In the lab, unstrained SnSe (orthorhombic layered, Pnma) shows a smallest direct gap of 1.06 eV (single crystal, 300 K, spectroscopic ellipsometry). At the optB88-vdW level, alpha-SnSe (Pnma) (+1.5% uniaxial strain along [100]) (remark: doubtful: the k-points may have missed a band edge, or a crossing of bands) shows a calculated direct gap E_g,dir of 0.867 eV.